Calculated properties

## InTeBr in P3m1
r2SCAN+rVV10 results
mean atomic volume: 36.9 Å3/atom
experiment: InTeBr (P21/c): volume 34.31 Å³/atom (diffraction)

## Sn2GeSi in I-42d
DFT (r2SCAN) results
electron–phonon contribution to dE_g/dT near 300 K (r2SCAN phonons, no thermal expansion): -0.178 meV/K